Simulation summary

- Mo5B6 in Cmmm, +3% biaxial strain in the (010) plane: PBEsol theoretical band gap 0.0 eV
- VTaO4 in I41md, +1% biaxial strain in the (001) plane: LDA theoretical band gap 0.0 eV
- Si5CGe4 in Imm2, +1% biaxial strain in the (001) plane: GFN1-xTB (tight binding) theoretical band gap 0.0 eV
- ordered Ga0.5Al1.5O3 in R-3, +2% biaxial strain in the (0001) plane: GW (G₀W₀@PBE) theoretical band gap 6.8 eV [measured: Ga0.5Al1.5O3 (alloy, R-3c): band gap 7.88 eV (film, XPS energy-loss onset)]
- CuLi2Sb in F-43m: WC theoretical band gap 0.5 eV
- SnBaS2 in P21/c, +1% biaxial strain in the (010) plane: LDA theoretical band gap 1.6 eV [measured: unstrained SnBaS2 (monoclinic, P21/c): band gap 2.4 eV]
- RbCsSiBrI5 in Imm2, +1.6% biaxial strain in the (001) plane: r2SCAN theoretical band gap 0.7 eV
- HgCdPBr in Pmm2, +1.5% uniaxial strain along [010], other dimensions held: HSE06@PBE theoretical band gap 1.6 eV
- ordered Sn0.5Si0.5O2 in C2: GW (G₀W₀@PBE) theoretical band gap 4.8 eV
- MoTiN in I41md, +2.4% uniaxial strain along [100]: revPBE theoretical band gap 0.0 eV
- NbRuSr2O6 in I4/m, -0.75% biaxial strain in the (001) plane: PBEsol theoretical band gap 0.0 eV
- BaPbTi2O6 in P4/mmm, on the lattice of BaPbSn2O6: HSE03 theoretical band gap 2.8 eV
- ordered In0.75Ga0.25Se0.75S0.25 in P3m1: PBE+D3(BJ) theoretical band gap 0.5 eV
- titanium orthosilicate (TiSiO4) in F-43m, +1.5% biaxial strain in the (001) plane: LAK theoretical band gap 4.5 eV
- Ba2AuSbTe4 in Pmmm: PBEsol theoretical band gap 0.0 eV
- wurtzite magnesium telluride, started as Cmc21: GW (G₀W₀@LDA) theoretical band gap 3.6 eV [measured: band gap 3.49 eV (β, wurtzite, direct)]
- TiSiC2 in P63mc: PBE0 theoretical band gap 2.7 eV
- AlBP2 in P3m1: GW (G₀W₀@PBE) theoretical band gap 1.2 eV
- Zn5MgO6 in P3m1, +1% biaxial strain in the (0001) plane: PBEsol theoretical band gap 0.8 eV
- tricalcium tungstate (Ca3WO6) in R-3, +2% biaxial strain in the (0001) plane, other dimensions held: LDA theoretical band gap 3.1 eV [measured: unstrained Ca3WO6 (P21/c): band gap 3.6 eV (powder, diffuse reflectance)]
- ScInN2 in P3m1, -3% biaxial strain in the (0001) plane: r2SCAN theoretical band gap 1.8 eV
- HgPbS2 in R3m: PBE theoretical band gap 0.8 eV
- AlNi2As in Pmc21, -3% biaxial strain in the (010) plane, other dimensions held: PBE theoretical band gap 0.0 eV
- Sn2TiS6, two-dimensional (2D) nanosheet, +1.5% biaxial strain in its plane: HSE03 theoretical band gap 1.3 eV
- rutile stannic oxide in P42/mnm: HSEsol theoretical band gap 2.9 eV [measured: optical gap 3.63 eV (powder, diffuse reflectance)]
- Cs2Ge2Cl3Br3 in P-4m2, at 1.5 GPa: HSE06 theoretical band gap 1.1 eV
- GaCuSSe in Pmm2, on the lattice of CuInSSe: PBEsol theoretical band gap 0.0 eV [measured: unstrained GaCuSSe (I-42d): optical gap 1.92 eV (temperature not clearly stated, probably 77 K, absorption)]
- NiPtSi4 in R-3m: r2SCAN theoretical band gap 0.0 eV
- Sn2LaKO6 in P4/mmm: PBEsol+D3 theoretical band gap 1.3 eV
- W2MoSi6 in C222, +3% shear strain between [001] and [010]: PBEsol theoretical band gap 0.0 eV
- ordered Sc0.5Ga0.5N in R-3m, +1% biaxial strain in the (10-10) plane: PBEsol theoretical band gap 1.4 eV
- ordered Na0.5Li0.5MgF3 in Amm2, -2% biaxial strain in the (100) plane: PBEsol+D3 theoretical band gap 7.1 eV